With r²SCAN, we obtain for a neutral vacancy on the Si sublattice (site 3 of 3) in Hf2Si3C5 (P3m1) (30-atom supercell) a mean outward shift of the defect site's first shell of neighbours of 0.282 Å and a largest shift of a host atom of 0.370 Å.

With HSE06@PBE, we obtain for a neutral vacancy on the Se sublattice in sphalerite-type CdSe (32-atom supercell) a computed widest gap near the Fermi level of 1.981 eV and a computed gap between filled and empty levels of 1.981 eV. Experimentally, undoped CdSe (zincblende, F-43m) has a band gap of 1.7 eV (300 K).

Calculations on BaSr3Mg2P3Cl3 (Cm) with PBEsol yield a mean distance from Ba to its 9 nearest neighbours of 3.456 Å and a mean distance from Sr to its 9 nearest neighbours of 3.371 Å.

With PBE+D3(BJ), we obtain for Bi substituting for Sn in ZrSnSe3Te (P3m1) (1 in 4) a density of states within about 0.4 eV of the Fermi level of 0.256 states/eV per atom.

Calculations on zinc-blende CdO with HSE06 yield a computed smallest direct gap of 1.008 eV. Measurements on CdO (Fm-3m) find a smallest direct gap of 2.26 eV (polycrystal, optical, degenerate n-type, annealed at 900 C, Burstein-shifted, photocurrent spectroscopy).

With LDA, we obtain for an ultrathin sheet of tetradymite-type Sb2SeTe2 (R-3m) (1 monolayer) a computed band gap of 0.7 eV. Experiment gives bulk Sb2SeTe2 (R-3m) a band gap of 0.34 eV (296 K, optical transmission).

Calculations on TaW (100) (Cmmm) (14.4 Å thick layer) with r²SCAN yield a density of states within about 0.2 eV of the Fermi level of 0.896 states/eV per atom.

With r2SCAN+D3(BJ), we obtain for an ultrathin sheet of PbHgTe2 (R3m) (1 monolayer) a cleavage energy of 0.3 J/m².

With PBEsol, we obtain for Bi substituting for Si in 3C-SiC (F-43m) (1 of 16 replaced) (remark: doubtful) a net spin moment of the cell of 0.402 μB and a largest spin moment on one atom of 0.009 μB.

Calculations on MgCdZn2S4 (P3m1) with PBEsol yield a formation energy of -0.9 eV per atom.

Calculations on YNiAl (P-62m) with PBE yield a formation energy of -0.6 eV per atom.

With r²SCAN, we obtain for the (010) surface of M'-YTaO4 (P2/c) (5.5 Å film) (remark: doubtful: it includes the strain energy of another functional's geometry) a surface energy of 0.8 J/m².

With MEAM (force field), we obtain for the (11-20) surface of CoNi (R-3m) (3.7 Å film) a surface energy of 2.0 J/m².

Calculations on rock-salt AlAs with GFN1-xTB (tight binding) yield a shear modulus (Hill average) of 30.60 GPa, a Young's modulus (Hill average) of 82.62 GPa, an elastic constant C11 of 198.3 GPa, an elastic constant C12 of 38.39 GPa and an elastic constant C44 of 13.96 GPa. Measurements on AlAs (F-43m) find a shear modulus of 42.4 GPa and a Young's modulus of 116 GPa.

With MACE-MPA-0 (machine-learned potential), we obtain for monoclinic GaAlO3 a formation energy of -2.6 eV per atom.

Calculations on a neutral vacancy on the Al sublattice in In3AlO6 (R3) (40-atom supercell) with PBEsol yield a mean outward shift of the defect site's first shell of neighbours of 0.208 Å and a largest shift of a host atom of 0.235 Å.

Calculations on BiSb3SeTe5 (Cm) with PBE+D3(BJ) yield a lattice constant a of 19.95 Å, a lattice constant b of 4.256 Å, a lattice constant c of 7.388 Å, a density of 6.887 g/cm³, a mean distance to the nearest neighbour of 2.975 Å and a β of the conventional cell of 97.04 °.

Calculations on a neutral P-on-Al antisite (next to 4 As) in Al3PAs2 (I-4m2) (30-atom supercell) with PBE yield a computed widest gap near the Fermi level of 1.049 eV and a computed gap between filled and empty levels of 0.196 eV.

Calculations on the (001) surface of LiNiO2 (I41/amd) (8.3 Å film) with PBE yield a work function of 4.9 eV.

Calculations on Ge substituting for P (next to 4 In) in In2GaP3 (P3m1) (dopant: Ge, 16.7%) with r²SCAN yield a lattice constant a of 4.053 Å, a lattice constant c of 10.24 Å, a mean distance from the doped site to its 4 nearest neighbours of 2.656 Å and a change in volume per atom of 1.733 %.

With LDA, we obtain for the (001) surface of Na4SnS4 (P-421c) (10.4 Å film) an electron affinity of 4.1 eV.

With PBE, we obtain for TiW2 (C2/m) a lattice constant a of 9.571 Å, a lattice constant b of 4.485 Å, a lattice constant c of 5.499 Å, a density of 14.28 g/cm³, a mean distance to the nearest neighbour of 2.714 Å and a β of the conventional cell of 125.0 °.

Calculations on Sc3AlN4 (C2/m) with SevenNet-l3i5 (machine-learned potential) yield a shear modulus (Hill average) of 123.6 GPa, a Young's modulus (Hill average) of 308.9 GPa, a Poisson's ratio (Hill average) of 0.249, a longitudinal speed of sound in a polycrystal of 9.429 km/s, a transverse speed of sound in a polycrystal of 5.449 km/s and an elastic Debye temperature of 813.2 K.

With rev-vdW-DF2, we obtain for an ultrathin sheet of HfTe2 (P-3m1) (3 ML) a work function of 4.9 eV.